formula, symmetry, system, functional, remark, result, experimental value
Au5SiSb, P4/mmm, -, DFT (LDA), -, density of states within about 0.2 eV of the Fermi level 0.247 states/eV per atom, -
C11b Zr2Pd, -, applied [110]–[001] shear of +3%, DFT-PBEsol, -, lowest optical phonon at the zone centre (negative if imaginary) 113.5 cm⁻¹, -
InGaB2N4, "I-42m, No. 121", -, DD-PBE0, -, theoretical band gap 3.2 eV, -
ZnAgAsO4, "Cmcm, No. 63", -, DFT-r2SCAN, without LO-TO splitting, top optical phonon 858 cm-1, -
Na3Ag2AuF6, "C2/m, No. 12", -, DFT-HSE06, -, theoretical smallest direct gap 3.587 eV, -
Ti6O, "P-31m, No. 162", -2% strain applied along the [11-20] axis, DFT-HSE06, without LO-TO splitting, top optical phonon 527 cm-1, -
BaPdGe3, I4mm, -2% uniaxial strain along [110], DFT (LDA), -, "density of states within about 0.2 eV of the Fermi level 0.360 states/eV per atom; energy relative to the unstrained cell 2.716 meV/atom; uniaxial stress, positive in tension -2.108 GPa", -
ZrTiW4, "F-43m, No. 216", -, DFT-r2SCAN, -, density 13.56 g/cm³; mean distance to the nearest neighbour 2.817 Å; lattice constant a 7.538 Å; mean distance from the Ti site to its 16 nearest neighbours 3.160 Å, -
monoclinic VBiO4, "C2/c, No. 15", -, DFT-PBEsol, -, volume 13 Å³/atom, "volume = 12.88 Å³/atom (295 K, diffraction)"
Na3TaS4, "I-42m, No. 121", -, vdW-DF-cx, -, volume 28 Å³/atom, -
HfZr2Cu, "P4/mmm, No. 123", -, rMS-RPBEl, -, density of states within about 0.2 eV of the Fermi level 0.811 states/eV per atom; mean Fermi velocity 2.835 10⁵ m/s, -
Ba2LaRuO6, "R-3, No. 148", -, DFT-r2SCAN, not the ground state, volume 16 Å³/atom, Ba2LaRuO6 (P-1): volume = 15.59 Å³/atom (diffraction)
zircon-type YVO4, -, -, DFT-r2SCAN, -, lowest optical phonon at the zone centre (negative if imaginary) 92.42 cm⁻¹; mean lattice thermal conductivity at 300 K 9.417 W/(m K); lattice thermal conductivity across the c axis at 300 K 8.258 W/(m K); lattice thermal conductivity along the c axis at 300 K 11.73 W/(m K); mean lattice thermal conductivity at 300 K with a single isotope of each element 9.428 W/(m K), "thermal conductivity = 9.5 W/(m K) (single crystal, along c, undoped, approximate literature average), thermal conductivity = 8.9 W/(m K) (in the basal plane, 295 K, quasi-one-dimensional flash method), thermal conductivity = 12.1 W/(m K) (along c, 295 K, quasi-one-dimensional flash method)"
InAl4NAs4, "R3m, No. 160", lattice fixed to that of InGa4NAs4, PET-MAD-S 1.6 (machine-learned potential), -, lowest optical phonon at the zone centre (negative if imaginary) 46.26 cm⁻¹, -
RbKCd2P2, "P-3m1, No. 164", -, DFT-PBEsol, -, elastic Debye temperature 249.4 K, -
CMo2, "P-3m1, No. 164", biaxially strained by +1.5% in the (10-10) plane, DFT-PBEsol, without LO-TO splitting, top optical phonon 627 cm-1, -